Simulation summary

| crystal | symmetry | system | functional | remark | calculated bandgap energy [eV] | experiment |
|---|---|---|---|---|---|---|
| SrAg₂Sn₂ | No. 59 | - | DFT-HSE06 | - | 0.00 | - |
| C7H9NO2S | P1 | - | rVV10 | doubtful: the cell isn't fully relaxed | 3.94 | - |
| Y₅CoPd₄ | No. 123 | - | PBEsol+DMFT | - | 0.00 | - |
| rhombohedral perovskite potassium niobate | - | (101̄0) plane strained biaxially by -2% | GW (G0W0@LDA) | - | 3.11 | - |
| BeHgGe₂As₄ | No. 40 | - | DFT-r2SCAN | - | 0.00 | - |
| InGa₄P₄Sb | No. 44 | +2% biaxial strain parallel to (001), zero out-of-plane strain | DFT (LDA) | - | 0.00 | - |
| Ni₄AuAl₃ | No. 123 | - | HSE12 | - | 0.00 | - |
| Cd₆S₂SeTe₃ | No. 8 | (001) plane strained biaxially by -1% | GW (G0W0@r2SCAN) | - | 1.26 | - |
| C4H5NO4S | P-1 | +2% biaxial strain in the (100) plane, other dimensions held | GW (G0W0@r2SCAN) | - | 6.72 | - |
| barium hexafluoronickelate(IV) (BaNiF₆) | No. 166 | (0001) plane strained biaxially by +1.5% | AM05 | - | 1.44 | - |
| platinum ditelluride (PtTe₂) | No. 62 | - | r2SCAN+D3(BJ) | - | 0.00 | PtTe2 (layered 1T, P-3m1): band gap = 0.5 eV (monolayer, scanning tunneling spectroscopy) |
| UPtGa | No. 189 | - | GAM | - | 0.00 | band gap = 0 eV (ZrNiAl type, a metal, no gap) |
| ZrNbSi | No. 189 | - | DFT-HSE06 | - | 0.00 | - |
| Ag₂SiS₃ | No. 14 | +1% strain applied along the [010] axis | DFT-HSE06 | - | 2.56 | - |
| zirconium ditelluride (ZrTe₂) | No. 166 | - | HSE06+D3(BJ) | - | 0.00 | - |
| V3Co | Pm-3n | +3% uniaxial strain along [110], other dimensions held | HSE03 | - | 0.00 | - |
| BaSrMnSbO₆ | No. 216 | - | PBEsol+DMFT | - | 0.00 | - |
| indium(I) selenide (In₂Se) | No. 164 | - | N12-SX | - | 0.00 | - |
| KMgBiI6 | P312 | +1.5% biaxial strain in the (0001) plane | DFT-HSE06 | - | 3.60 | - |
| TiPt2S3Se3 | Cm | - | DFT (LDA) | - | 0.00 | - |
| V₂CoGa | No. 40 | - | TASK | - | 0.00 | - |
| Sb₂AgTe₄ | No. 156 | - | rev-vdW-DF2 | - | 0.00 | - |
| CO2 | R-3c | at 2 GPa | TM | - | 6.73 | - |
| MgVPO₆ | No. 8 | - | DFT-HSE06 | - | 3.92 | - |